Computed values

With PBEsol, we obtain for strontium copper phosphide (SrCuP) in P-6m2 a Debye temperature from elastic wave velocities of 377.8 K.
With r2SCAN, we obtain for TaRe in Pm-3m (on the lattice of TaMn) a density of states within about 0.2 eV of the Fermi energy of 0.198 states/eV per atom and an avg. Fermi velocity vF of 10.13 10⁵ m/s.
Calculations on BeMg2ZnTe4 in P-42m with r2SCAN+D3(BJ)-ATM (remark: doubtful) yield an average electron effective mass of 0.22 mₑ.
With HLE16, we obtain for zinc lead mercury sulfide (ZnPb2HgS4) in P-42m an average electron effective mass of 0.43 mₑ.
Calculations on CdCu2PbS2Se2 in C2 with PBEsol yield a volume per atom of 23.1 Å3/atom.
With r2SCAN, we obtain for Lu2CoNi3 intermetallic in R-3m a density ρ of 11.08 g/cm3, a ⟨dNN⟩ of 2.606 Å, a lattice parameter a of 5.031 Å, a cell parameter along the c axis of 11.99 Å and an average of the 6 shortest interatomic distances from the Co site of 2.471 Å.
Calculations on Y3Sc2AlN6 in P3m1 with HSE06 yield a calculated electronic band gap of 1.03 eV.
Calculations on KCdP in P-6m2 with rSCAN yield a formation enthalpy of -0.45 eV per atom.
Calculations on europium silver arsenide (Eu4AgAs) in Cmmm with HSE06+D3(BJ) yield a spin polarisation in the vicinity of the Fermi level of 21.58 %, a G_VRH of 19.39 GPa, an aggregate Young's modulus Y (VRH) of 47.11 GPa, a highest spin moment of any atom of 7.108 μB, a Poisson's ratio (Hill) of 0.215 and an aggregate compressional wave velocity VP of 2.763 km/s.
Calculations on stannite CdCu2S4Sn (external pressure of 3 GPa) with HSE06 yield a lowest zone-centre optic mode frequency (negative when imaginary) of 58.17 1/cm.
Calculations on LiScAuAl intermetallic in F-43m with SCAN0 yield a calculated electronic band gap of 1.34 eV.
With PBEsol, we obtain for BaHSBr in P63mc (on the lattice of BaHSI) a static dielectric constant ε0 of 9.2.
Calculations on cesium sodium palladium hydride (CsNaPdH2) in I4mm (+0.75% isotropic strain within the (001) plane) with MACE-MPA-0 (machine-learned potential) yield a ΔE vs. the undeformed cell of 0.239 meV atom⁻¹ and an average of the two in-plane principal stresses (tension taken as positive) of 0.220 GPa.
With r2SCAN, we obtain for As8Ga9N in P31m (remark: without LO-TO splitting) a highest optical phonon frequency at Γ of 473 1/cm.
With PET-OMAD-S (machine-learned potential), we obtain for Ca3Mg3In2 in P-62m a lowest zone-centre optic mode frequency (negative when imaginary) of 70.11 1/cm.
With r2SCAN, we obtain for BrClF8Li2 in P-4 a highest Gamma-point phonon wavenumber of the calculated cell of 576.8 1/cm and an energy relative to the composition-weighted average of LiBrF4 and LiClF4 in their I-4 forms of 1.476 meV atom⁻¹.
Calculations on Zr4Ru intermetallic in I4/m with PBEsol yield a single-crystal elastic constant C33 of 210.9 GPa, a single-crystal elastic constant C44 of 49.17 GPa, a Poisson's ratio (Hill) of 0.320, an aggregate compressional wave velocity VP of 4.877 km/s, a transverse acoustic velocity vT in polycrystalline form of 2.507 km/s and a Debye temperature from elastic wave velocities of 308.3 K.
With r2SCAN, we obtain for CMgN2 in R-3m (+1% isotropic strain within the (0001) plane) a lattice parameter a of 3.297 Å, a cell parameter along the c axis of 14.08 Å, a density ρ of 2.417 g/cm3, a ⟨dNN⟩ of 1.471 Å, a distance from carbon to the closest atom in its first coordination shell of 1.224 Å and a maximum first-shell bond length around carbon of 1.224 Å. When unstrained CMgN2 (R-3m) is measured, a = 3.273, c = 14.128 Å (powder X-ray diffraction).
Calculations on tetragonal S2Si in I-42d (under +1.12% shear between [110] and [001]) with r2SCAN yield a lowest zone-centre optic mode frequency (negative when imaginary) of 124.1 1/cm, an orientationally averaged electronic relative permittivity εr,∞ of 4.848 and a n∞ (orientational average) of 2.202.
Calculations on In4N3Sb in Pmm2 with r2SCAN yield a formation enthalpy of 0.10 eV per atom.
Calculations on AuK5O2S in P4/mmm with HSE03+SOC yield a lowest zone-centre optic mode frequency (negative when imaginary) of 50.95 1/cm.
Calculations on strontium calcium magnesium telluride (SrCaMgTe3) in C2/c with PBEsol (remark: without LO-TO splitting) yield a highest optical phonon frequency at Γ of 221 1/cm.
Calculations on CsHS in P21/m (at the lattice parameters of RbHS) with TPSS yield a calculated electronic band gap of 3.66 eV.
Calculations on BaCF in C2/m (+2.4% isotropic strain within the (001) plane) with r2SCAN yield a lowest zone-centre optic mode frequency (negative when imaginary) of 55.83 1/cm, an orientationally averaged electronic relative permittivity εr,∞ of 2.753 and a n∞ (orientational average) of 1.659.